Simulation summary

ScGaO3 (C2/m), +1.2% biaxial strain in the (010) plane; PBE; computed minimum vertical band gap 3.273 eV
demicheleite-(I) (bismuth sulfoiodide) (Pnma, #62), -4.5% uniaxial strain along [100], other dimensions held; HSE06@PBE; computed minimum vertical band gap 2.453 eV [experiment: unstrained BiSI (Pnma): smallest direct gap 1.63 eV (room-temperature photoluminescence peak)]
gallium(II) sulfide (GaS) (P63mc, #186); PBE0@PBE; computed minimum vertical band gap 3.098 eV [experiment: GaS (P63/mmc): smallest direct gap 2.92 eV (modulated reflectance at room temperature)]
CdZnCl4 (I-4), -1.5% biaxial strain in the (100) plane, other dimensions held; HSE06@PBE; computed minimum vertical band gap 4.968 eV
tetragonal potassium niobate; GW (G0W0@PBE); computed minimum vertical band gap 3.706 eV
bismuth sulfide (Bi2S3), nanosheet; PBE; computed minimum vertical band gap 1.490 eV
KBiTi2O6 (I-42m, #121); PBEsol; computed minimum vertical band gap 2.109 eV [experiment: K0.5Bi0.5TiO3 (alloy, P4mm): optical gap 3.01 eV (ceramic, direct, (αhν)^2 plot, UV-visible Tauc plot)]
BST50 (BaSrTi2O6) (Amm2, #38); HSE06; computed minimum vertical band gap 3.807 eV [experiment: BaSrTi2O6 (alloy, Pm-3m): smallest direct gap 3.96 eV (film, optical transmittance)]
AlN (Fm-3m); rSCAN; computed minimum vertical band gap 6.498 eV [experiment: AlN (F-43m): smallest direct gap 5.93 eV (film, spectroscopic ellipsometry)]
YInGaN3 (C2/m, #12); PBEsol; computed minimum vertical band gap 0.893 eV
gallium phosphide (GaP), -2% uniaxial strain along [110]; LDA; computed minimum vertical band gap 1.972 eV [experiment: unstrained GaP (F-43m): smallest direct gap 2.88 eV (0 K, optical absorption)]
ordered Sn0.25Si0.75O2 (C2/m, #12); HSE06@PBE; computed minimum vertical band gap 5.351 eV
YScInN3 (Imm2, #44); PBE; computed minimum vertical band gap 1.534 eV
2H delafossite copper gallium oxide; HSE06; computed minimum vertical band gap 3.826 eV [experiment: CuGaO2 (Pna21): optical gap 1.47 eV (at an unstated temperature, by diffuse reflectance, on a powder)]
ordered Ga0.5Al1.5O3 (R3, #146), +4.5% shear strain between [11-20] and [1-100]; PBEsol; computed minimum vertical band gap 4.731 eV [experiment: Ga0.5Al1.5O3 (alloy, R-3c): band gap 7.88 eV (film, XPS energy-loss onset)]
ordered Ga0.25Al0.75N (P3m1, #156), +1.6% uniaxial strain along [0001]; HSE06@PBE; computed minimum vertical band gap 4.534 eV [experiment: Ga0.25Al0.75N (alloy, wurtzite, P63mc): band gap 5.25 eV (film, 300 K, deep-UV photoluminescence)]